First-principles data

| Crystal | Space group | System | Method | Remark | Result | experiment |
|---|---|---|---|---|---|---|
| BaMgS2 | Pnma | - | r²SCAN | - | theoretical energy gap 2.82 eV | - |
| ordered Ge0.8Sn0.2S0.2Se0.8 | R3m | - | r²SCAN | - | unit-cell edge length a 3.936 Å; lattice parameter c 54.09 Å; volumetric mass density 5.199 g cm⁻³; average nearest-neighbor distance 2.641 Å; d_min(Se–first shell) 2.631 Å; first-shell Se bond distance (max.) 3.173 Å | - |
| CsKSe | P4/nmm | - | sX-LDA | - | conduction-band effective mass 0.27 m_0 | - |
| FeTi | R-3m | - | r²SCAN | - | volume per atom 12.7 Å³ per atom | FeTi (Pm-3m): volume = 13.18 Å³/atom (diffraction) |
| YAlN2 | P3m1 | - | GGA-PBEsol | - | unit-cell edge length a 3.459 Å; lattice parameter c 5.436 Å; volumetric mass density 4.241 g cm⁻³; average nearest-neighbor distance 1.977 Å | - |
| 1T-VS2 | P-3m1 | +3.38% shear strain between [11-20] and [0001] | optB86b-vdW | - | density of states within about 0.2 eV of the Fermi energy 0.622 states/eV per atom; ⟨vF⟩ 2.892 10⁵ m/s; spin polarisation near the Fermi level 6.44 %; maximum local spin moment 0.555 Bohr magnetons | - |
| Nb11Cu | Immm | - | SevenNet-0 (machine-learned potential) | - | K0 167 GPa | - |
| ZrAuCl6 | P-1 | -1% (010) biaxial strain | r²SCAN+D3(BJ) | - | density of states within about 0.2 eV of the Fermi energy 0.566 states/eV per atom; energy relative to the unstrained structure 1.160 meV atom⁻¹; average in-plane stress (tensile positive) -0.744 GPa | - |
| Au2ZnSiSe4 | I-4 | - | r²SCAN | - | volume per atom 23.7 Å³ per atom | - |
| Ga2GeS | I-42d | - | DD-r²SCANH | - | theoretical energy gap 1.62 eV | - |
| double perovskite barium magnesium tungstate | - | - | r²SCAN | without LO-TO splitting | maximum zone-center phonon frequency (no LO-TO splitting) 811 1/cm | highest zone-centre phonon = 812 cm⁻¹ (powder, Raman) |
| In3SbSe2 | I4/mmm | [110] axis strained uniaxially by +1.6% | r²SCAN-L | - | density of states within about 0.2 eV of the Fermi energy 0.318 states/eV per atom; energy relative to the unstrained structure 1.183 meV atom⁻¹; uniaxial tensile stress (negative in compression) 1.058 GPa | - |